PET-MAD-S 1.6 (machine-learned potential) run on NbP (I4_1md, #109), [001] axis strained uniaxially by -1.5% finished: minimum optical phonon frequency ω_min at the Γ point (imaginary modes negative) = 180.2 cm-1
r2SCAN0 run on Li3As (Fm-3m, #225) finished: calculated bandgap = 2.81 eV
DFT-PBE run on Ni2TeCS2 (P2_1, #4), +1% (001) biaxial strain finished: unit-cell edge length a = 5.403 Å, lattice constant b = 6.000 Å, c = 5.965 Å, crystal density = 5.532 g/cm^3, average nearest-neighbor distance = 2.031 Å, largest C–ligand distance in the first coordination shell = 2.100 Å
PET-OMAD-S (machine-learned potential) run on HfN (P6_3/mmc, #194), pressure: 10 GPa finished: mean atomic volume = 10.9 Å3/atom [experiment: HfN (Fm-3m) at ambient pressure: volume = 11.53 Å³/atom (diffraction)]
DFT-PBEsol run on TaTi4C5 (R-3m, #166) finished: DOS within ~0.2 eV of EF = 0.220 states/eV per atom
DFT-PBE run on RhCuAl2 (P4mm, #99) finished: ΔHf = -0.49 eV atom⁻¹
DFT-PBE run on InGaO3 (R3c, #161) finished: unit-cell edge length a = 5.323 Å, c = 14.03 Å, crystal density = 6.730 g/cm^3, average nearest-neighbor distance = 1.998 Å
r2SCAN+D3(BJ) run on Ga2AsSb (P-4m2, #115), constrained to the In2AsSb lattice finished: Voigt–Reuss–Hill shear modulus = 27.63 GPa, Young's modulus (Voigt–Reuss–Hill average) = 56.97 GPa, second-order elastic constant C11 = 58.75 GPa, second-order elastic constant C12 = -2.71 GPa, second-order elastic constant C13 = 3.96 GPa, second-order elastic constant C33 = 54.31 GPa
MEAM (force field) run on MnFe4Co3 (Pm) finished: Voigt–Reuss–Hill shear modulus = 65.34 GPa, Young's modulus (Voigt–Reuss–Hill average) = 174.1 GPa, Voigt-Reuss-Hill Poisson ratio ν_VRH = 0.332, longitudinal acoustic velocity (polycrystalline average) = 5.647 km s⁻¹, transverse elastic wave velocity in the polycrystal = 2.832 km s⁻¹, Debye temperature from elastic constants = 417.8 K
DFT-r2SCAN run on CdMnGeO5 (C2/c, #15) finished: total magnetic moment per atom = 0.38 Bohr magnetons per atom
DFT-PBEsol run on SnSi3CGe3 (Cm, #8), +1% (100) biaxial strain finished: largest Sn–ligand distance in the first coordination shell = 2.311 Å, (100) out-of-plane strain = -0.380 %
DFT-r2SCAN run on SrCuP (P6_3/mmc, #194) finished: DOS within ~0.2 eV of EF = 0.073 states/eV per atom
DFT-PBEsol run on InF3 (P-3m1, #164), pressure: 12 GPa finished: calculated Eg^dir = 4.230 eV [experiment: InF3 (R-3c) at ambient pressure: band gap = 8.2 eV]
DFT-PBE run on Nb4BPS2 (P-3m1, #164) finished: unit-cell edge length a = 3.342 Å, c = 12.45 Å, crystal density = 6.584 g/cm^3, average nearest-neighbor distance = 2.435 Å
RPBE run on Co3NiCu2 (Cm, #8) finished: total magnetic moment per atom = 0.94 Bohr magnetons per atom
SevenNet-0 (machine-learned potential) run on SnGe4Si7 (Cm, #8) finished: Debye temperature from elastic constants = 342.0 K
DFT-PBEsol run on MnGa2O4 (Fd-3m, #227) finished: bulk modulus B0 = 180 GPa
PET-OMat-S (machine-learned potential) run on In2GaAlP4 (Cm) finished: mean atomic volume = 23.5 Å3/atom
DFT-PBEsol run on PdPtGeSi (Pm, #6) finished: DOS within ~0.4 eV of EF = 0.264 states/eV per atom
DFT-PBE run on B2 PdMg finished: mean atomic volume = 16.2 Å3/atom [experiment: volume = 15.78 Å³/atom (diffraction)]
PET-OMat-S (machine-learned potential) run on GeSc2Se2Te2 (I-4m2, #119), -1.2% (001) biaxial strain finished: mean atomic volume = 26.0 Å3/atom
rev-vdW-DF2 run on Ge2Sc2Te5 (R3m, #160) finished: unit-cell edge length a = 4.086 Å, c = 53.81 Å, crystal density = 5.592 g/cm^3, average nearest-neighbor distance = 2.842 Å, shortest center-to-vertex distance in the Te coordination polyhedron = 2.787 Å, largest Te–ligand distance in the first coordination shell = 3.022 Å
DFT-PBE run on ZnS (P6422) finished: crystal density = 4.427 g/cm^3, average nearest-neighbor distance = 2.397 Å, unit-cell edge length a = 3.806 Å, c = 8.740 Å, ⟨dNN⟩ (S site, 4-fold coordination) = 2.397 Å [experiment: ZnS (wurtzite, P63mc): density = 4.03 g/cm³]
SevenNet-0 (machine-learned potential) run on Ag2Se (Cmcm, #63), starting from the orthorhombic Pnma phase finished: bulk modulus B0 = 23 GPa